Calculated properties

With DFT (PBEsol), we obtain for Sn5STe4 in Imm2 (at 8 GPa) a lattice constant a of 4.201 Å, a unit cell dimension b of 29.62 Å, a c of 4.200 Å, a density ρ of 7.217 g/cm^3, a nearest-neighbor distance averaged over all atoms of 2.895 Å and a minimum first-shell coordination distance d_min of S of 2.704 Å.
With DFT (PBEsol), we obtain for HfCr4Al3 in P4/mmm, #123 a lattice constant a of 3.068 Å, a c of 12.21 Å, a density ρ of 6.755 g/cm^3 and a nearest-neighbor distance averaged over all atoms of 2.634 Å.
With HSE06 hybrid DFT, we obtain for Mg2SiTe4 in I-42m, #121 a lattice constant a of 6.623 Å, a c of 11.04 Å, a density ρ of 4.026 g/cm^3 and a nearest-neighbor distance averaged over all atoms of 2.595 Å.
With HSE06 hybrid DFT, we obtain for C54 RuAl2 a lattice constant a of 4.692 Å, a unit cell dimension b of 7.966 Å, a c of 8.749 Å, a density ρ of 6.298 g/cm^3, a nearest-neighbor distance averaged over all atoms of 2.560 Å and a minimum first-shell coordination distance d_min of Ru of 2.560 Å. When it is measured, a = 8.011, b = 4.716, c = 8.788 Å (orthorhombic TiSi2 type, ceramic, powder XRD, on the paper's own axes) and the density is 6.206 g/cm³ (X-ray).
With rev-vdW-DF2, we obtain for TiPt2S3Se3 in Cm, #8 a lattice constant a of 12.43 Å, a unit cell dimension b of 3.593 Å, a c of 8.649 Å, a density ρ of 6.940 g/cm^3, a nearest-neighbor distance averaged over all atoms of 2.431 Å and a cell angle beta (conventional cell) of 107.2 °.
Calculations on TiHf2TaSi4 in Pmmm, #47 (+0.75% strain applied along the [100] axis) with r2SCAN meta-GGA yield a lattice constant a of 3.749 Å, a unit cell dimension b of 4.626 Å, a c of 7.499 Å, a density ρ of 8.913 g/cm^3, a nearest-neighbor distance averaged over all atoms of 2.625 Å and a minimum first-shell coordination distance d_min of Hf of 2.692 Å.
Calculations on XeN2O4F2 in P-1, #2 with rVV10 yield a lattice constant a of 4.576 Å, a unit cell dimension b of 5.147 Å, a c of 6.180 Å, a density ρ of 3.076 g/cm^3 and a nearest-neighbor distance averaged over all atoms of 1.487 Å.
Calculations on zinc telluride in P6_422, #181 (under 4 GPa) with HSE06 hybrid DFT yield a lattice constant a of 4.211 Å, a c of 9.552 Å, a density ρ of 6.554 g/cm^3, a nearest-neighbor distance averaged over all atoms of 2.640 Å, a minimum first-shell coordination distance d_min of Zn of 2.640 Å and a maximum first-shell bond length around zinc of 2.640 Å. When ZnTe (F-43m) at ambient pressure is measured, the density is 5.636 g/cm³ (300 K).
With r2SCAN meta-GGA, we obtain for Cu2SiSe3 in Cc, #9 a lattice constant a of 6.678 Å, a unit cell dimension b of 11.73 Å, a c of 6.680 Å, a density ρ of 5.246 g/cm^3, a nearest-neighbor distance averaged over all atoms of 2.322 Å and a cell angle beta (conventional cell) of 108.5 °. Measurements on Cu2SiSe3 (Cc) find a = 6.669, b = 11.797, c = 6.633 Å (single crystal, single-crystal X-ray diffraction, on the paper's own axes) and a density of 5.15 g/cm³ (β, monoclinic).
Calculations on carbon dioxide in Pbcn, #60 (under 3 GPa) with HSE06+D3 yield a lattice constant a of 4.519 Å, a unit cell dimension b of 5.959 Å, a c of 5.539 Å, a density ρ of 1.960 g/cm^3, a nearest-neighbor distance averaged over all atoms of 1.160 Å and a minimum first-shell coordination distance d_min of C of 1.160 Å. In experiments on CO2 (solid, Pa-3) at ambient pressure, the density is 1.54 g/cm³ (194.7 K, initial density of shock-experiment sample).
With r2SCAN meta-GGA, we obtain for calcium nickel nitride in P4_2/mmc, #131 a lattice constant a of 3.524 Å, a c of 7.050 Å, a density ρ of 4.277 g/cm^3 and a nearest-neighbor distance averaged over all atoms of 2.006 Å. Experimentally, it has a = 3.581, c = 7.01 Å (diffraction).
Calculations on Pb2CdZnSe4 in Pm, #6 with r2SCAN meta-GGA yield a lattice constant a of 6.607 Å, a unit cell dimension b of 4.185 Å, a c of 9.153 Å, a density ρ of 5.959 g/cm^3, a nearest-neighbor distance averaged over all atoms of 2.605 Å and a cell angle beta (conventional cell) of 91.38 °.
Calculations on PdNi7Si8 in Cm (-1% biaxial strain in the (010) plane) with r2SCAN meta-GGA yield a lattice constant a of 11.20 Å, a unit cell dimension b of 6.749 Å, a c of 5.165 Å, a density ρ of 6.314 g/cm^3, a nearest-neighbor distance averaged over all atoms of 2.276 Å and a minimum first-shell coordination distance d_min of Ni of 2.242 Å.
Calculations on Mg2Sc2Pt3 in R-3m, #166 (+1.5% (0001) biaxial strain) with r2SCAN meta-GGA yield a lattice constant a of 4.647 Å, a c of 21.16 Å, a density ρ of 9.110 g/cm^3, a nearest-neighbor distance averaged over all atoms of 2.684 Å, a minimum first-shell coordination distance d_min of Pt of 2.651 Å and a maximum first-shell bond length around platinum of 3.153 Å.
Calculations on CsGaCl3 in Pm-3m, #221 (relaxed from Pm-3m) with r2SCAN meta-GGA yield a lattice constant a of 5.145 Å, a density ρ of 3.766 g/cm^3, a nearest-neighbor distance averaged over all atoms of 2.786 Å and a minimum nearest-neighbour distance for Ga of 2.573 Å.
With HSE06 hybrid DFT, we obtain for Ba3Sn2O7 in Cmmm, #65 (-2.4% (100) biaxial strain) a lattice constant a of 4.178 Å, a unit cell dimension b of 22.30 Å, a c of 3.975 Å, a density ρ of 6.827 g/cm^3, a nearest-neighbor distance averaged over all atoms of 2.230 Å and a minimum first-shell coordination distance d_min of Ba of 2.783 Å.
With r²SCAN+D3(BJ), we obtain for C4H16Cl4FeN2 in P21/c a lattice constant a of 7.716 Å, a unit cell dimension b of 11.10 Å, a c of 15.42 Å, a density ρ of 1.600 g/cm^3, a nearest-neighbor distance averaged over all atoms of 1.285 Å and a cell angle beta (conventional cell) of 114.4 °.
With r2SCAN meta-GGA, we obtain for TaNbO5 in Pm, #6 a lattice constant a of 3.842 Å, a unit cell dimension b of 3.858 Å, a c of 6.798 Å, a density ρ of 6.067 g/cm^3, a nearest-neighbor distance averaged over all atoms of 1.925 Å and a cell angle beta (conventional cell) of 106.0 °.
With r2SCAN meta-GGA, we obtain for WTi2Mo2C5 in R3m a lattice constant a of 3.065 Å, a c of 37.94 Å, a density ρ of 8.577 g/cm^3, a nearest-neighbor distance averaged over all atoms of 2.167 Å, a minimum first-shell coordination distance d_min of W of 2.164 Å and a maximum first-shell bond length around tungsten of 2.177 Å.
With r2SCAN meta-GGA, we obtain for HfNiGa in P-62m, #189 (+3% strain applied along the [0001] axis) a lattice constant a of 6.735 Å, a c of 3.476 Å, a density ρ of 11.20 g/cm^3, a nearest-neighbor distance averaged over all atoms of 2.550 Å, a minimum first-shell coordination distance d_min of Ga of 2.456 Å and a maximum first-shell bond length around gallium of 2.538 Å.
With r2SCAN meta-GGA, we obtain for TaPd7 in I4/mmm, #139 (+3% (110) biaxial strain) a lattice constant a of 3.975 Å, a c of 15.96 Å, a density ρ of 12.21 g/cm^3, a nearest-neighbor distance averaged over all atoms of 2.739 Å, a minimum first-shell coordination distance d_min of Pd of 2.738 Å and a maximum first-shell bond length around palladium of 2.908 Å.
With DFT (PBEsol), we obtain for Co4Au5 in I4/mmm, #139 (FM) a lattice constant a of 8.649 Å, a c of 3.458 Å, a density ρ of 15.67 g/cm^3 and a nearest-neighbor distance averaged over all atoms of 2.537 Å.
With DFT (PBEsol), we obtain for Fe5Ge2 in Ibam (+2% biaxial strain in the (001) plane) a lattice constant a of 5.775 Å, a unit cell dimension b of 11.36 Å, a c of 5.154 Å, a density ρ of 8.338 g/cm^3, a nearest-neighbor distance averaged over all atoms of 2.458 Å and a minimum first-shell coordination distance d_min of Fe of 2.452 Å.
With r2SCAN meta-GGA, we obtain for AgI3 in R-3m, #166 (under 1.5 GPa) a lattice constant a of 4.359 Å, a c of 27.09 Å, a density ρ of 5.460 g/cm^3, a nearest-neighbor distance averaged over all atoms of 2.933 Å, a minimum first-shell coordination distance d_min of I of 2.917 Å and a maximum first-shell bond length around iodine of 2.981 Å.
Calculations on RhC6N6H3 in P-31m, #162 with HSE06 hybrid DFT yield a lattice constant a of 6.714 Å, a c of 5.661 Å, a density ρ of 1.969 g/cm^3, a nearest-neighbor distance averaged over all atoms of 1.223 Å, a minimum first-shell coordination distance d_min of C of 1.149 Å and a maximum first-shell bond length around carbon of 1.149 Å. In experiments on it, a = 6.56, c = 5.89 Å (trigonal).
Calculations on Cd3ZnS4 in R-3m (at 12 GPa) with r2SCAN meta-GGA yield a lattice constant a of 3.647 Å, a c of 36.07 Å, a density ρ of 6.366 g/cm^3, a nearest-neighbor distance averaged over all atoms of 2.568 Å, a minimum first-shell coordination distance d_min of Zn of 2.488 Å and a maximum first-shell bond length around zinc of 2.488 Å.
Calculations on LaCuCoP2 in I-4m2 with DFT (PBEsol) yield a lattice constant a of 3.941 Å, a c of 9.827 Å, a density ρ of 7.034 g/cm^3 and a nearest-neighbor distance averaged over all atoms of 2.446 Å.
With r2SCAN meta-GGA, we obtain for Ru2CoAgAl6 in Amm2 (at 20 GPa) a lattice constant a of 4.253 Å, a unit cell dimension b of 4.256 Å, a c of 13.76 Å, a density ρ of 7.075 g/cm^3, a nearest-neighbor distance averaged over all atoms of 2.472 Å and a minimum first-shell coordination distance d_min of Ag of 2.496 Å.
With r²SCAN+rVV10, we obtain for SnClI in Pnma, #62 (+0.5% strain applied along the [010] axis) a lattice constant a of 8.516 Å, a unit cell dimension b of 4.405 Å, a c of 10.12 Å, a density ρ of 4.917 g/cm^3, a nearest-neighbor distance averaged over all atoms of 2.771 Å and a minimum first-shell coordination distance d_min of Sn of 2.617 Å. As measured, SnClI (Pnma) has a = 8.42, b = 4.43, c = 10.04 Å (X-ray diffraction, on the paper's own axes).
With r2SCAN meta-GGA, we obtain for perovskite bismuth indate in Pna2_1, #33 (-1.6% strain applied along the [010] axis) a lattice constant a of 6.011 Å, a unit cell dimension b of 5.547 Å, a c of 8.459 Å, a density ρ of 8.755 g/cm^3, a nearest-neighbor distance averaged over all atoms of 2.162 Å and a minimum first-shell coordination distance d_min of O of 2.141 Å. Experimentally, BiInO3 (Pna21) has a = 5.955, b = 5.602, c = 8.386 Å (diffraction, on the paper's own axes).
Calculations on YPd6Sb in P4/mmm, #123 (+1.2% strain applied along the [001] axis) with r2SCAN meta-GGA yield a lattice constant a of 5.686 Å, a c of 4.146 Å, a density ρ of 10.52 g/cm^3, a nearest-neighbor distance averaged over all atoms of 2.829 Å, a minimum first-shell coordination distance d_min of Y of 2.843 Å and a maximum first-shell bond length around yttrium of 2.901 Å.
Calculations on Ca2AlO4 in I4/mmm, #139 with r2SCAN meta-GGA yield a lattice constant a of 3.679 Å, a c of 11.86 Å, a density ρ of 3.539 g/cm^3 and a nearest-neighbor distance averaged over all atoms of 1.994 Å.